DFT (r2SCAN) run on SnNiHf10Sb4 [I422] finished: K0 = 130 GPa
DFT (r2SCAN) run on Ti5Ga4O16 [C2/m] finished: K0 = 188 GPa
r2SCAN+rVV10 run on InCd3NS3 [Pmn21] finished: K0 = 74 GPa
DFT (r2SCAN) run on ReW2Ta2 [I4/mmm] finished: K0 = 288 GPa
r2SCAN+rVV10 run on La2O2Br [I4/mmm] finished: K0 = 67 GPa
DFT-PBEsol run on Re4Ti3Zr [Im-3m] finished: K0 = 234 GPa
DFT (r2SCAN) run on PbTi3O7 [P21/m] finished: K0 = 151 GPa
DFT (r2SCAN) run on Zn2Be2Ni3 [I4/mmm] finished: K0 = 158 GPa
DFT (r2SCAN) run on Fe2EuBaO5 [P4/mmm] finished: K0 = 141 GPa
DFT (r2SCAN) run on Ir6ZrEr [P4/mmm] finished: K0 = 260 GPa
DFT (r2SCAN) run on Ni2YSi2 [P4/nmm] finished: K0 = 148 GPa
DFT-PBEsol run on TaCo2Be [P4/mmm] finished: K0 = 222 GPa
DFT (r2SCAN) run on AlCuSrSi2S7 [P31] finished: K0 = 34 GPa
DFT (r2SCAN) run on Nb2CaBaK2O8 [P-3m1] finished: K0 = 59 GPa
DFT-PBEsol run on L12 trititanium aluminide [Pm-3m] finished: K0 = 120 GPa; vs observed: Ti3Al (P63/mmc): bulk modulus 113 GPa
r2SCAN+rVV10 run on Sr4Cd4SbAs3F4 [P4mm] finished: K0 = 54 GPa